* Cu2 Sn1 Te3 in Imm2: DFT-r2SCAN volume 28.7 Å³ per atom
* C1 N1 O1 Rb1 in R3m: PBE0 theoretical smallest direct gap 6.610 eV
* La2AgMg in Amm2: DFT-PBEsol (remark: doubtful) density of states within about 0.2 eV of the Fermi level 0.951 states/eV per atom
* Cs1 F6 In1 Zn1 in P312: DFT (LDA) volume 18.2 Å³ per atom
* Zr6CN5 in R32, on the lattice of Nb6CN5: DFT-PBEsol resistivity from phonons at 300 K (in the basal plane) 43.88 μΩ cm, resistivity from phonons at 300 K (along c) 28.04 μΩ cm, electron-phonon coupling constant λ 0.675, electrons' mean free path at 300 K 3.026 nm
* Br1 Cl1 Fr1 in C2/m, P = 2 GPa: DD-r2SCANH theoretical band gap 4.21 eV
* Hf1 S2 Se2 Ta1 in P2/m: optB86b-vdW density of states within about 0.4 eV of the Fermi level 0.396 states/eV per atom
* O1 S1 Zn2 in P-4m2: DFT-PBEsol (remark: doubtful: the cell and its end members may not have kept one structure) energy of mixing from ZnS and ZnO in the F-43m structure 97.41 meV/atom
* Cu1 Hf2 Nb1 Ru2 in P4mm: DFT-HSE06 formation energy -0.55 eV per atom
* Sb1 Ti1 W2 in P4_2/mmc: DFT-r2SCAN density 13.38 g/cm³, mean distance to the nearest neighbour 2.616 Å, lattice constant a 5.144 Å, lattice constant c 5.040 Å, mean distance from the W site to its 14 nearest neighbours 2.966 Å
* K1 Na1 Rb1 Se4 Ta1 in I-4: AM05 (remark: doubtful: the cell and its end members may not have kept one structure) energy of mixing from RbNa2TaSe4 and RbK2TaSe4 in the I-42m structure -2.426 meV/atom
* rhombohedral Ca3SiO5 in R3m, -3.6% biaxial strain in the (10-10) plane: DFT-r2SCAN volume 13.0 Å³ per atom [experiment: unstrained Ca3SiO5 (R3m): volume = 13.10 Å³/atom (diffraction)]
* Bi1 La1 Se1 Y1 in Cm: DFT-r2SCAN lattice constant a 7.621 Å, lattice constant b 4.395 Å, lattice constant c 7.613 Å, density 7.126 g/cm³, mean distance to the nearest neighbour 3.045 Å, mean distance from Se to its 6 nearest neighbours 3.043 Å
* Cd1 Se2 Te2 Zn3 in R3m: DFT-r2SCAN volume 27.1 Å³ per atom
* RbPtH2 in Cmcm: DFT-PBEsol (remark: without LO-TO splitting) highest zone-center phonon frequency 1619 cm⁻¹
* N2 Nb1 Ti1 in Pmm2: PET-MAD-S 1.6 (machine-learned potential) bulk modulus 258 GPa